Hg₃Te₂Se (space group No. 5) | HSE | calculated band gap 1.05 eV
SrCa₂O₃ (space group No. 164), start: r²SCAN | GW (G0W0 from r2SCAN) | calculated band gap 6.01 eV
Li₂MgSnSe₄ (space group No. 31) | HSE | calculated band gap 2.64 eV; vs experiment: band gap = 2.62 eV (orthorhombic diamond-like, powder, 300 K, UV-vis-NIR diffuse reflectance)
Zn11SnTe8Se4 (space group P1) | r2SCAN+rVV10 | calculated band gap 0.80 eV
Cs₂Ta(O₂)F₅ (space group No. 1) | HSE | calculated band gap 5.44 eV
brownmillerite-type Ca₂Al₂O₅ | HSE | calculated band gap 5.31 eV
MgInAlSiO₆ (space group No. 146) | HSE | calculated band gap 5.01 eV
Mg2GeO4 (space group Imma) | HSE | calculated band gap 4.97 eV; vs experiment: Mg2GeO4 (spinel, Fd-3m): optical gap = 5.1 eV (film, spectroscopic ellipsometry)
W₆Fe₆C (space group No. 227) | r²SCAN | calculated band gap 0.00 eV
BaSrZrNbO₆ (space group No. 148) | r²SCAN | calculated band gap 1.23 eV
Cd4(NO3)F7 (space group Cm) | HSE06+D3 | calculated band gap 4.33 eV
Ga2Al2GeSb2Te (space group P222) | G0W0 with spin-orbit coupling | calculated band gap 1.23 eV